| Formula | Symmetry | System | Method | Remark | Result | experiment |
|---|---|---|---|---|---|---|
| Pb3SiO | Pm-3m | - | DFT (LDA) | doubtful: it includes the strain energy of another functional's geometry | formation energy per atom -0.11 eV/atom | - |
| Mg3Hg2S5 | I-4m2 | on the lattice of Mg3Hg2Se5 | DFT-HSE06 | - | average electron effective mass 0.22 m_0 | - |
| PtZn2Ge | P6_3/mmc | (0001)-plane biaxial strain: +3%, cell clamped out of plane | DFT-PBEsol | - | calculated bandgap energy 0.00 eV | - |
| VSi2C3 | Cmc21 | on the lattice of MoSi2C3 | DFT-r2SCAN | - | total magnetic moment per atom 0.17 μB/atom | - |
| Mn2SnGe | I4mm | +2% biaxial strain in the (001) plane | r2SCAN+SOC | - | calculated bandgap energy 0.00 eV | - |
| Rb2CoF6 | Fm-3m | uniaxially strained by -3.6% along [001], zero transverse strain | DFT-PBEsol | - | total magnetic moment per atom 0.11 μB/atom | - |
| MnCo15 | Pm-3m | - | DFT-PBEsol | - | near-Fermi-level density of states (DOS, window half-width ≈ 0.4 eV) 1.456 states/eV per atom; degree of spin polarisation around E_F -71.02 %; largest on-site spin moment 2.816 Bohr magnetons | - |
| TaTcIrGa | P4_2/mmc | using the TaTcIrAl cell parameters | optB88-vdW | - | near-Fermi-level density of states (DOS, window half-width ≈ 0.2 eV) 0.152 states/eV per atom | - |
| Mg3MnN2O | P4/mmm | - | DFT-r2SCAN | - | formation energy per atom -1.29 eV/atom | - |
| KAuH2S2 | Pm | - | DFT-r2SCAN | - | crystal density 4.205 g/cc; mean nearest-neighbour distance 1.779 Å; a-axis lattice constant 4.208 Å; unit-cell parameter b 4.490 Å; c lattice constant 6.496 Å; conventional-cell β 103.5 degrees | - |
| ScO2 | C2/m | - | DFT-HSE06 | - | calculated bandgap energy 5.23 eV | - |
| rhombohedral double perovskite Ba2BiTaO6 | - | pressurized to 6 GPa | DFT-PBEsol | - | calculated minimum direct energy gap 2.284 eV | Ba2BiTaO6 (R-3): band gap = 3.2 eV (film, 40 nm, optical absorption) |
| Sc2VNiO6 | P2_1/c | - | DFT-PBEsol | doubtful | near-Fermi-level density of states (DOS, window half-width ≈ 0.4 eV) 0.322 states/eV per atom; degree of spin polarisation around E_F -86.96 % | - |
| Mg2ScZn | I4/mmm | - | v2-sregTM | - | near-Fermi-level density of states (DOS, window half-width ≈ 0.2 eV) 0.449 states/eV per atom | - |
| Zn2HgS2Te | I-4m2 | pressurized to 1.5 GPa | GLLB-SC | - | average electron effective mass 0.11 m_0 | - |
| trigonal Te | P3_221 | - | SCAN+rVV10 | - | atomic volume 32.7 Å^3/atom | volume = 33.99 Å³/atom (diffraction) |
| Co3GaAl2In | C2/m | (001)-plane biaxial strain: -4.5%, cell clamped out of plane | DFT-r2SCAN | - | near-Fermi-level density of states (DOS, window half-width ≈ 0.2 eV) 0.367 states/eV per atom; degree of spin polarisation around E_F 24.18 %; largest on-site spin moment 0.488 Bohr magnetons | - |
| LiIn2Se3I | Cm | - | DFT-HSE06 | - | calculated minimum direct energy gap 2.287 eV | - |
| LaGeTe3 | P-31m | - | revM06 | - | calculated bandgap energy 2.70 eV | - |
| cubic perovskite KCdF3 | - | - | DFT-PBEsol | - | formation energy per atom -2.39 eV/atom | - |
| AlBAs2 | R3m | - | DFT-HSE06 | - | calculated minimum direct energy gap 1.361 eV | - |
| BaLa2FeO6 | R-3 | - | DFT-r2SCAN | doubtful | total magnetic moment per atom 0.20 μB/atom | - |
| Ga4N2PSb | Amm2 | - | WC | - | formation energy per atom -0.11 eV/atom | - |
| SnZr2Se3Te3 | P3m1 | - | DFT-HSE06 | - | near-Fermi-level density of states (DOS, window half-width ≈ 0.2 eV) 0.097 states/eV per atom | - |